TiSi2C3 (P3m1, No. 156) | DFT (r2SCAN) | calculated widest gap in the density of states around EF: 1.479 eV | calculated gap between the highest occupied and lowest unoccupied levels: 1.479 eV
TlCdF2Cl (P4mm, No. 99), neutral cadmium vacancy, 30-atom host supercell | DFT (r2SCAN) | calculated widest gap in the density of states around EF: 1.921 eV | calculated gap between the highest occupied and lowest unoccupied levels: 1.921 eV
akimotoite (MgSiO3) (R-3, No. 148), arsenic-on-magnesium substitution, substituted fraction x = 1/8 | hybrid DFT (HSE06) | calculated widest gap in the density of states around EF: 4.088 eV | calculated gap between the highest occupied and lowest unoccupied levels: 0.000 eV | net μ_spin per cell: 1 Bohr magnetons | maximum site-projected spin moment: 0.315 Bohr magnetons; vs observed: undoped MgSiO3 (enstatite, Pbca): band gap 8.8 eV (300 K, normal-incidence specular reflectance)
Mg3N2 (Ia-3), F substituting for N (site 1 of 2), 1 in 16 | rev-vdW-DF2 | calculated widest gap in the density of states around EF: 0.925 eV | calculated gap between the highest occupied and lowest unoccupied levels: 0.925 eV; vs observed: undoped Mg3N2 (anti-bixbyite, Ia-3): band gap 2.8 eV
cubic AlAs, bismuth-on-arsenic substitution, substituted fraction x = 1/27 | M08-SO | calculated widest gap in the density of states around EF: 3.949 eV | calculated gap between the highest occupied and lowest unoccupied levels: 3.949 eV; vs observed: undoped AlAs (F-43m): band gap 2.16 eV (298 K)
SrSnS2 (Pmn2_1, No. 31), neutral sulfur vacancy (next to 5 Sn and 1 Sr), 32-atom host supercell | hybrid DFT (HSE06) | calculated widest gap in the density of states around EF: 0.510 eV | calculated gap between the highest occupied and lowest unoccupied levels: 0.510 eV
NaAcTe2 (R-3m, No. 166) | DFT (r2SCAN) | calculated widest gap in the density of states around EF: 2.044 eV | calculated gap between the highest occupied and lowest unoccupied levels: 2.044 eV
Ge4SSe3 (Pm), Ga substituting for Ge (site 3 of 4), 6.25% Ga | r²SCAN+rVV10 | calculated widest gap in the density of states around EF: 0.504 eV | calculated gap between the highest occupied and lowest unoccupied levels: 0.260 eV; vs observed: GeS0.25Se0.75 (alloy, Pnma): band gap 1.27 eV (nanostructure, diffuse reflectance)
BiInS3 (Pnma) | GW (G0W0 from PBE) | calculated widest gap in the density of states around EF: 2.060 eV | calculated gap between the highest occupied and lowest unoccupied levels: 2.060 eV; vs observed: BiInS3 (Pnma): band gap 1.3 eV (film, 500 nm, optical absorption)
Rh2O3 (Pbcn) | vdW-DF3-opt1 | calculated widest gap in the density of states around EF: 0.582 eV | calculated gap between the highest occupied and lowest unoccupied levels: 0.582 eV; vs observed: Rh2O3 (I, R-3c): band gap 1.4 eV
CdGeP2 chalcopyrite, silicon-on-germanium substitution, substituted fraction x = 1/10 | hybrid DFT (HSE06) | calculated widest gap in the density of states around EF: 1.772 eV | calculated gap between the highest occupied and lowest unoccupied levels: 1.772 eV; vs observed: undoped CdGeP2 (I-42d): band gap 1.8 eV
SnPSe3 (P2_1/c, No. 14) | hybrid DFT (HSE06) | calculated widest gap in the density of states around EF: 2.376 eV | calculated gap between the highest occupied and lowest unoccupied levels: 2.376 eV; vs observed: band gap 1.73 eV (single crystal)
SiO2 (Pmma, No. 51) | RS-DDH | calculated widest gap in the density of states around EF: 10.22 eV | calculated gap between the highest occupied and lowest unoccupied levels: 10.22 eV; vs observed: SiO2 (phase not stated): band gap 9.0 eV (indirect)
SnGe3Te4 (R3m, No. 160) | PBE0 | calculated widest gap in the density of states around EF: 0.860 eV | calculated gap between the highest occupied and lowest unoccupied levels: 0.860 eV
KLiRhF6 (P312, No. 149), neutral interstitial hydrogen atom, 27-atom host supercell | hybrid DFT (HSE06) | calculated widest gap in the density of states around EF: 2.224 eV | calculated gap between the highest occupied and lowest unoccupied levels: 0.101 eV | net μ_spin per cell: 2 Bohr magnetons | maximum site-projected spin moment: 0.685 Bohr magnetons
Al2O3 (Pm, No. 6), chlorine-on-oxygen substitution (site 8 of 9), substituted fraction x = 1/18 | evGW0@r²SCAN | calculated widest gap in the density of states around EF: 3.713 eV | calculated gap between the highest occupied and lowest unoccupied levels: 2.835 eV; vs observed: undoped Al2O3 (phase not stated): band gap 9.0 eV (bulk)
Sc3Al3WO12 (R3, No. 146), neutral aluminum vacancy, 38-atom host supercell | evGW0@r²SCAN | calculated widest gap in the density of states around EF: 3.551 eV | calculated gap between the highest occupied and lowest unoccupied levels: 3.551 eV
CdCN2 (R-3m, No. 166), selenium-on-cadmium substitution, substituted fraction x = 1/8 | GW (G0W0 from r²SCAN) | calculated widest gap in the density of states around EF: 3.420 eV | calculated gap between the highest occupied and lowest unoccupied levels: 3.420 eV
TlSnCl3 (P-1, No. 2), neutral interstitial krypton atom, 30-atom host supercell | HISS | calculated widest gap in the density of states around EF: 3.474 eV | calculated gap between the highest occupied and lowest unoccupied levels: 3.474 eV
MgCdSeTe (Cc) | hybrid DFT (HSE06) | calculated widest gap in the density of states around EF: 2.288 eV | calculated gap between the highest occupied and lowest unoccupied levels: 2.288 eV
La3CrAlS7 (P6_3, No. 173), arsenic-on-sulfur substitution (site 1 of 3), substituted fraction x = 1/14 | hybrid DFT (HSE06) | calculated widest gap in the density of states around EF: 1.010 eV | net μ_spin per cell: 7 Bohr magnetons | maximum site-projected spin moment: 3.369 Bohr magnetons
MgZnGe3O8 (Cm, No. 8), neutral germanium vacancy (site 1 of 2), 26-atom host supercell | r²SCAN+rVV10 | calculated widest gap in the density of states around EF: 2.982 eV | calculated gap between the highest occupied and lowest unoccupied levels: 0.443 eV
huanzalaite (MgWO4), cobalt-on-tungsten substitution, 12.5% Co substitution | r²SCAN+rVV10 (remark: doubtful) | calculated widest gap in the density of states around EF: 0.834 eV; vs observed: MgWO4 (P2/c): optical gap 4.17 eV (at an unstated temperature, by ultraviolet–visible spectroscopy, on a sample made by solid-state reaction)
LaGaSe2 (Pm, No. 6), neutral gallium-on-lanthanum antisite defect, 24-atom host supercell | AM05 | calculated widest gap in the density of states around EF: 0.429 eV | calculated gap between the highest occupied and lowest unoccupied levels: 0.000 eV